Computed values

We ran r²SCAN on NbZrVN3 (Fmm2, orthorhombic) (remark: doubtful: it includes the strain energy of another functional's geometry) and found that its enthalpy of formation is -1.43 eV/atom.

We ran MS2 on HfZr2TiN4 (Cccm, orthorhombic) (remark: doubtful: it includes the strain energy of another functional's geometry) and found that its enthalpy of formation is -1.81 eV/atom.

We ran PBE on Au4NiIn2Sn (Pmm2) (remark: doubtful: it includes the strain energy of another functional's geometry) and found that its enthalpy of formation is -0.02 eV/atom.

We ran PET-OMAD-S (machine-learned potential) on CsCl-type TiCu and found that its enthalpy of formation is -0.04 eV/atom. Experiment gives TiCu (P4/nmm) a formation enthalpy of -22.25 kJ/mol (calorimetry).

When IrRu3Si4 (Pm, monoclinic) is calculated with PET-OMat-S (machine-learned potential), the enthalpy of formation is -0.61 eV/atom.

We ran PET-OMat-S (machine-learned potential) on CdPtInPb (F-43m, cubic) and found that its enthalpy of formation is 0.01 eV/atom.

When Al3InO6 (R3, rhombohedral) is calculated with PBEsol (remark: doubtful: it includes the strain energy of another functional's geometry), the enthalpy of formation is -2.66 eV/atom.

We ran SevenNet-l3i5 (machine-learned potential) on Ti3Co3GeSi2 (P-62m, hexagonal) and found that its enthalpy of formation is -0.75 eV/atom.

We ran PBEsol on Cu3SSe2 (Cmcm, orthorhombic) (remark: doubtful: it includes the strain energy of another functional's geometry) and found that its enthalpy of formation is -0.17 eV/atom.

We ran PBE+D3 on Na2CuBiF6 (P4/mmm, tetragonal) (remark: doubtful: it includes the strain energy of another functional's geometry) and found that its enthalpy of formation is -2.10 eV/atom.

When Cs3BiCl6 (Fm-3m, cubic) is calculated with LDA, the enthalpy of formation is -1.73 eV/atom.

When a sheet of TaReS2Se2 is calculated with PW91 (remark: doubtful: it includes the strain energy of another functional's geometry), the enthalpy of formation is -0.79 eV/atom.

We ran PBEsol on PdMg3 (Pm-3m) and found that its enthalpy of formation is -0.34 eV/atom.

We ran PET-OMAD-S (machine-learned potential) on AlBPSb (R3m) and found that its enthalpy of formation is -0.09 eV/atom.

When W4As3Te2Cl3 (Pm, monoclinic) is calculated with PBE+D3(BJ), the enthalpy of formation is -0.04 eV/atom.

When B2NP (Cmm2) is calculated with rSCAN (remark: doubtful: it includes the strain energy of another functional's geometry), the enthalpy of formation is -0.33 eV/atom.